DFT results

DFT-HSE06 run on triclinic Cs4SSeTe4Tl4 (No. 2), -1.5% (001) biaxial strain finished: calculated E_g = 0.00 eV
EAM (force field) run on hexagonal Co6MoTi (No. 187), -3% (0001) biaxial strain finished: average volume per atom = 11.9 Å^3/atom
DFT-r2SCAN run on tetragonal As4CuHf2 (No. 115) finished: DOS within ~0.2 eV of E_F = 0.173 states/eV per atom
HISS run on UPd2Si2 (I4/mmm) finished: DOS within ~0.4 eV of E_F = 0.511 states/eV per atom, maximum spin magnetic moment on a single atom = 2.553 Bohr magnetons; vs observed: ordered moment = 2.2 μB (for U, give or take 0.1, at 5 K, by neutron diffraction, on a single crystal)
r²SCAN-L run on SrSnSb2O8 (C2/m) (remark: doubtful: it includes the strain energy of another functional's geometry) finished: formation enthalpy = -1.71 eV per atom
revTPSS run on orthorhombic F2OSe (No. 29) (remark: doubtful) finished: reciprocal of the direction-averaged inverse hole effective mass = 1.812 mₑ
SCAN run on trigonal CdHgMg2Te4 (No. 156) finished: average volume per atom = 34.0 Å^3/atom
rev-vdW-DF2 run on monoclinic CaI4V (No. 10) finished: G_Hill = 9.56 GPa, isotropic Young's modulus in the Voigt–Reuss–Hill (VRH) scheme = 24.10 GPa, maximum spin magnetic moment on a single atom = 2.612 Bohr magnetons, Poisson's ratio from the Hill-averaged bulk and shear moduli = 0.260
r²SCAN+D3(BJ) run on monoclinic C3H5N5 (No. 14) finished: b lattice parameter = 6.735 Å, mass density = 1.622 g/cm³, ⟨d_NN⟩ = 1.166 Å, ∠(a, c) of the conventional cell = 111.2 deg, shortest H–X distance (X in the first shell) = 1.025 Å, longest H bond length in the first coordination shell = 1.091 Å
r²SCAN+D4 run on monoclinic Ag3KLi2O6 (No. 12) finished: calculated E_g = 0.79 eV
GW (G0W0 from r²SCAN) run on monoclinic AsGa2P (No. 8), +1% (010) biaxial strain finished: calculated E_g = 1.93 eV; vs observed: unstrained GaP0.5As0.5 (alloy, F-43m): band gap = 2.05 eV
PET-OMat-S (machine-learned potential) run on monoclinic CaLi2S6Y3 (No. 12) finished: formation enthalpy = -1.95 eV per atom